Measurements on K (Im-3m) find a volume of 71.77 Å³/atom (66 K, diffraction). Calculations on K in Im-3m with r2SCAN yield a volume of 77 Å³ per atom.
With PET-MAD-S 1.6 (machine-learned potential), we obtain for Nb3ZrC4 in Pmmm a volume of 12 Å³ per atom.
Calculations on VNbCN in R3m with r2SCAN yield a volume of 10 Å³ per atom.
Calculations on CrB-type PbBa in Cmcm with PET-OMAD-S (machine-learned potential) yield a volume of 40 Å³ per atom.
With r2SCAN, we obtain for AlTi3B in Pm-3m a volume of 15 Å³ per atom.
Experimentally, Pd (Fm-3m) has a volume of 14.75 Å³/atom (diffraction). With r2SCAN, we obtain for Pd (palladium) a volume of 15 Å³ per atom.
In the lab, unstrained ScAs (Fm-3m) shows a volume of 20.39 Å³/atom (diffraction). With PBEsol, we obtain for rock-salt scandium monoarsenide in Fm-3m ((001) biaxial strain, ε = -2.4%) a volume of 19 Å³ per atom.
With PET-OMAD-S (machine-learned potential), we obtain for PbTa2O6 (lead metatantalate) in P-31m a volume of 14 Å³ per atom.
Experiment gives NiTe (P63/mmc) a volume of 18.15 Å³/atom (diffraction). With PBEsol, we obtain for hexagonal nickel monotelluride a volume of 18 Å³ per atom.
In experiments on unstrained BaS (Fm-3m), the volume is 32.58 Å³/atom (diffraction). With PBE, we obtain for B1 barium monosulfide ((001) biaxial strain, ε = +2%) a volume of 35 Å³ per atom.
In the lab, ZnSe (F-43m) shows a volume of 22.76 Å³/atom (diffraction). Calculations on ZnSe (zinc monoselenide) with RPBE yield a volume of 25 Å³ per atom.
Calculations on HfTiC2 in P4/mmm with LDA yield a volume of 11 Å³ per atom.
Experimentally, unstrained HfH2 (I4/mmm) has a volume of 8.79 Å³/atom (diffraction). With PET-MAD-S 1.6 (machine-learned potential), we obtain for epsilon-HfH2 in I4/mmm (-0.8% biaxial strain in the (001) plane) (remark: doubtful: it relaxed to a cell whose proportions differ from the given one's by over 8%) a volume of 9 Å³ per atom.
Experimentally, BP (F-43m) has a volume of 11.68 Å³/atom (diffraction). Calculations on zinc-blende boron monophosphide with PBEsol yield a volume of 12 Å³ per atom.
Calculations on AlGa2NAs2 in I-4m2 with PBEsol yield a volume of 18 Å³ per atom.
Calculations on PdK2C2 in P-3m1 with LDA yield a volume of 22 Å³ per atom.
With SevenNet-l3i5 (machine-learned potential), we obtain for B2 MgSc in Pm-3m a volume of 23 Å³ per atom.
Experimentally, unstrained ZnS (F-43m) has a volume of 19.84 Å³/atom (diffraction). Calculations on zinc-blende ZnS in F-43m ((001) biaxial strain, ε = -1.5%) with TPSS yield a volume of 20 Å³ per atom.
In experiments on InN (P63mc), the volume is 15.39 Å³/atom (diffraction). Calculations on InN (indium mononitride) with PET-OMat-S (machine-learned potential) yield a volume of 16 Å³ per atom.
As measured, unstrained Ba2SnO4 (I4/mmm) has a volume of 16.17 Å³/atom (diffraction). With PET-OMat-S (machine-learned potential), we obtain for Ruddlesden-Popper dibarium stannate (under uniaxial strain of +1.6% in the [001] direction) a volume of 17 Å³ per atom.
With RPBE, we obtain for Al3Ir in P63/mmc a volume of 16 Å³ per atom.
In the lab, unstrained In (I4/mmm) shows a volume of 26.14 Å³/atom (diffraction). Calculations on bct indium metal (under uniaxial strain of +1% in the [100] direction) with PBE yield a volume of 28 Å³ per atom.
Experimentally, Ti3Sb (Pm-3n) has a volume of 17.76 Å³/atom (diffraction). Calculations on Ti3Sb in P63/mmc with PBEsol yield a volume of 17 Å³ per atom.
With PBEsol, we obtain for SnCN2 in R-3m a volume of 16 Å³ per atom.